Simulation summary

CrFe₃ [P6̄m2] by r²SCAN (remark: doubtful: it includes the strain energy of another functional's geometry) => relative energy vs. the R3̄m polymorph 459.0 meV atom⁻¹
PtRh₃Al [Imm2] by GGA-PBEsol => ΔE_f -0.38 eV per atom
hcp Cd, at 1.5 GPa by optB88-vdW (remark: doubtful: the k-mesh, or the interpolation on it, may be too coarse) => V/N 21.4 Å³ per atom [expt.: Cd (P63/mmc) at ambient pressure: volume = 21.59 Å³/atom (diffraction)]
Cu₃TaSe₄ [I4̄2m] by HSE => computed E_gap 1.22 eV [expt.: Cu3TaSe4 (P-43m): band gap = 2.36 eV (powder, optical measurement)]
ordered La₂Sn₀.₅Si₀.₅Ge₂ [P4/m] by r²SCAN => ΔE_f -0.78 eV per atom
MnPd2Al4 [R-3m], spins alternating (0001) planes by HISS => computed E_gap 0.00 eV
InSeBr [P21/m] by PBEsol+D3(BJ) (remark: doubtful: it includes the strain energy of another functional's geometry) => relative energy vs. the P63mc polymorph 7.21 meV atom⁻¹
Co₆NiSn₂Si₂ [P3m1] by PBEsol+DMFT => highest long-lived on-site d-electron moment in the paramagnetic (PM) phase 0.735 μ_B, largest equal-time local magnetic moment of any d shell 1.553 μ_B, quasiparticle mass enhancement factor m*/m_b 1.743
pyrochlore-type Sc₂Si₂O₇ by r²SCAN => hole effective mass (harmonic mean over directions) 1.408 m0
Sr2AuAsO6 [C2/m], +1.5% biaxial strain in the (010) plane by LMBJ (remark: doubtful) => hole effective mass (harmonic mean over directions) 3.522 m0
BeCd₃S₂Se₂ [R3m] by HSE => unit-cell edge length a 4.069 Å, cell parameter along the c axis 40.49 Å, crystallographic density D_x 4.877 g cm⁻³, ⟨d_NN⟩ 2.418 Å
Hf₅Pd [Cmmm], +1% [100] uniaxial strain by r2SCAN+rVV10 => N(E) within ~0.2 eV of E_F 1.136 states/eV per atom
ZnB2GeN4 [I-42m] by HSE => computed E_gap 4.30 eV
Co₂AlSn [I4/mmm] by SCAN+rVV10 (remark: doubtful: it includes the strain energy of another functional's geometry) => ΔE_f -0.24 eV per atom
AuAlSe₂ [I4̄2d] by MACE-MPA-0 (machine-learned potential) => lowest optical-branch frequency at the BZ center (negative for an imaginary mode) -27.73 cm-1
CdGeAl₂O₅ [P3m1] by TASK => computed E_gap 1.95 eV